First-principles data

rhombohedral Ca2IP (R-3m, rhombohedral), uniaxial strain ε = +2.4% along [11-20]
functional: PBE
a: 4.319 Å
c-axis length: 22.32 Å
crystal density: 3.243 g/cm³
mean NN distance: 2.987 Å
minimum distance from Ca to its nearest neighbors: 2.851 Å
longest Ca bond length in the first coordination shell: 2.886 Å
expt.: unstrained Ca2IP (R-3m): a = 4.31 Å

monoclinic AlGaIn6N8 (Pm, monoclinic), (001) plane strained biaxially by -1%
functional: PBE
a: 5.964 Å
unit cell dimension b: 3.443 Å
c-axis length: 11.41 Å
crystal density: 6.362 g/cm³
mean NN distance: 2.070 Å
minimum distance from Al to its nearest neighbors: 1.883 Å

tetragonal Ag4C4Eu (P42/n, tetragonal)
functional: PBE+U
a: 8.586 Å
c-axis length: 4.239 Å

CdCr3Mn4O12 (R-3)
functional: PBE+U
a: 10.52 Å
c-axis length: 6.569 Å

orthorhombic Al2CoNi2Ti (Amm2, orthorhombic), uniaxial strain ε = +0.8% along [010]
functional: r²SCAN
a: 4.064 Å
unit cell dimension b: 4.082 Å
c-axis length: 8.946 Å
crystal density: 6.225 g/cm³
mean NN distance: 2.421 Å
minimum distance from Ti to its nearest neighbors: 2.467 Å

tetragonal Cl3NbO (P42/mnm, tetragonal), 1.5 GPa
functional: r²SCAN+D3(BJ)
a: 10.57 Å
c-axis length: 3.780 Å
crystal density: 3.383 g/cm³
mean NN distance: 2.180 Å
expt.: Cl3NbO (P42/mnm) at ambient pressure: density 3.05 g/cm³; Cl3NbO (tetragonal, P42/mnm) at ambient pressure: a = 10.87, c = 3.96 Å

T′-La2O4Pd, 4 GPa
functional: r²SCAN
a: 4.038 Å
c-axis length: 12.38 Å
crystal density: 7.373 g/cm³
mean NN distance: 2.219 Å
minimum distance from La to its nearest neighbors: 2.368 Å
longest La bond length in the first coordination shell: 2.368 Å
expt.: La2O4Pd (I4/mmm) at ambient pressure: a = 4.055, c = 12.62 Å (diffraction), density 7.177 g/cm³ (powder, X-ray)

tetragonal CaO6Ru2Sr (P4/mmm, tetragonal)
functional: PBEsol
a: 3.890 Å
c-axis length: 7.775 Å
crystal density: 6.011 g/cm³
mean NN distance: 2.099 Å
minimum distance from O to its nearest neighbors: 1.929 Å
longest O bond length in the first coordination shell: 1.958 Å

hexagonal Li3P (P63/mmc), -0.5% biaxial strain in the (11-20) plane
functional: PBE
a: 4.231 Å
c-axis length: 7.546 Å
crystal density: 1.466 g/cm³
mean NN distance: 2.474 Å
minimum distance from Li to its nearest neighbors: 2.442 Å
longest Li bond length in the first coordination shell: 2.759 Å
expt.: unstrained Li3P (Na3As type, P63/mmc): a = 4.273, c = 7.595 Å, density 1.43 g/cm³ (298 K)

NdO (Fm-3m)
functional: PBE
a: 5.035 Å
crystal density: 8.340 g/cm³
mean NN distance: 2.517 Å
expt.: a = 4.994 Å (rock salt, phase prepared at high pressure)

rhombohedral AsBrMg2 (R3m, rhombohedral)
functional: PBE+D3(BJ)
a: 4.365 Å
c-axis length: 20.30 Å
crystal density: 3.026 g/cm³
mean NN distance: 2.552 Å

ferroelectric orthorhombic O2Zr
functional: PBEsol
a: 5.258 Å
unit cell dimension b: 5.054 Å
c-axis length: 5.073 Å
crystal density: 6.070 g/cm³
mean NN distance: 2.068 Å
minimum distance from Zr to its nearest neighbors: 2.037 Å
expt.: a = 5.26, b = 5.068, c = 5.077 Å (diffraction, on the paper's own axes); O2Zr (monoclinic, P21/c): density 5.65 g/cm³

cubic AsKO3 (Fd-3m, cubic), 12 GPa
functional: PBE
a: 9.806 Å
crystal density: 4.564 g/cm³
mean NN distance: 1.987 Å
minimum distance from As to its nearest neighbors: 1.865 Å
longest As bond length in the first coordination shell: 1.865 Å
volume change: -7.959 %

monoclinic HfPtS4 (P2/m, monoclinic)
functional: PBE+D3(BJ)
a: 5.635 Å
unit cell dimension b: 3.588 Å
c-axis length: 5.863 Å
crystal density: 7.035 g/cm³
mean NN distance: 2.441 Å
cell angle beta (conventional cell): 92.28 deg

cubic HfO4Si (F-43m, cubic), (111) plane strained biaxially by +2%
functional: PBE
a: 8.290 Å
crystal density: 3.159 g/cm³
mean NN distance: 1.689 Å
minimum distance from O to its nearest neighbors: 1.639 Å
longest O bond length in the first coordination shell: 1.644 Å
ε_zz (z normal to the (111) plane): -2.404 %
expt.: unstrained HfO4Si (tetragonal, I41/amd): density 7 g/cm³ (298 K)

orthorhombic ordered GaP0.25As0.75 (Amm2, orthorhombic)
functional: PBE
a: 4.023 Å
unit cell dimension b: 8.043 Å
c-axis length: 11.36 Å
crystal density: 4.830 g/cm³
mean NN distance: 2.439 Å